SOGGA gives chalcopyrite beryllium silicon nitride a cell volume per atom of 8 Å^3/atom. Experimentally, BeSiN2 (Pna21) has a volume of 8.36 Å³/atom (diffraction).